DFT results

At the LAK level, BaPbOS [R3m] (under uniaxial strain of +2% in the [0001] direction, other dimensions fixed) shows a calculated minimum vertical band gap of 2.588 eV.
At the PBE0 level, ScCu3Se3 [R-3] shows a calculated minimum vertical band gap of 2.508 eV.
As measured, PbSnO3 (Fd-3m) at ambient pressure has a band gap of 2.8 eV (powder, UV-vis diffuse reflectance). At the PBE level, cubic perovskite PbSnO3 [Pm-3m] (at 3 GPa) shows a calculated minimum vertical band gap of 2.459 eV.
Experimentally, Pb2ScNbO6 (alloy, Pm-3m) has a band gap of 3.2 eV (optical absorption edge). At the LDA level, Pb2ScNbO6 [P4/mmm] shows a calculated minimum vertical band gap of 1.234 eV.